Calculated properties

## ScAuSi (space group P-6m2), (11-20) surface, 6.3 Å film
DFT-PBEsol results
electron work function: 4.4 eV

## hafnium tungsten nitride HfWN₂ (space group P-6m2, No. 187), (11-20) facet, 8.9 Å slab
DFT-PBEsol results
electron work function: 3.8 eV

## beta-brass (CuZn), (110) facet, 8.2 Å slab
optB88-vdW results
electron work function: 4.4 eV

## intermetallic RhPt(11-20) slab (space group R-3m, No. 166), 6.9 Å slab
DFT-PBE results
electron work function: 4.9 eV

## NaTl-type LiZn (space group Fd-3m), (111) surface, 10.5 Å film
DFT (LDA) results
electron work function: 4.3 eV

## Sn₃SiGeC₃(11-20) slab (space group R3m, No. 160), 3.6 Å slab
PW91 results
electron work function: 4.4 eV

## ordered NiGe₀.₅Si₀.₅(100) slab (space group P2₁, No. 4), 18.2 Å slab
DFT-PBE results
electron work function: 4.5 eV

## Ge2Sb2Te5 (space group Cm), (010) surface, 9.2 Å film
DFT-PBE results
electron work function: 4.7 eV
lab value: Ge2Sb2Te5 (metastable rock salt, Fm-3m): work function 5.1 eV (film, (111) face, laser photoemission)

## rhenium nitride Re₃N (space group P-6m2, No. 187), (11-20) facet, 4.2 Å slab
DFT-PBEsol results
electron work function: 4.6 eV

## beryllium osmium silicide BeOs₂Si, (110)-oriented slab, about 8 Å thick, orientation given in the ordered crystal's axes, with germanium in place of the outermost beryllium
DFT-PBE results
electron work function: 4.8 eV

## iron nickel boride FeNiB (space group Ima2, No. 46), (010) facet, 10.0 Å slab
DFT-PBEsol results
electron work function: 4.0 eV

## hafnium tin selenide HfSnSe₄ (space group C2/m, No. 12), 2D sheet, 1L nanosheet
DFT-PBE results
electron work function: 5.9 eV

## intermetallic Mg₃Sc(111) slab (space group Pm-3m, No. 221), 7.8 Å slab
revPBE results
electron work function: 3.6 eV

## Co (cobalt metal) (space group Fd-3m, No. 227), (001) facet, 7.5 Å slab
DFT-PBEsol results
electron work function: 4.5 eV
lab value: Co (P63/mmc): work function 4.97 eV (photoelectric)

## MnTiS2Br2 (space group Pmm2), sheet, 2 layers
rev-vdW-DF2 results
remark: doubtful
electron work function: 6.0 eV

## elemental silicon-XII(10-11) slab, H-terminated 19.6 Å slab
DFT-PBEsol results
electron work function: 4.1 eV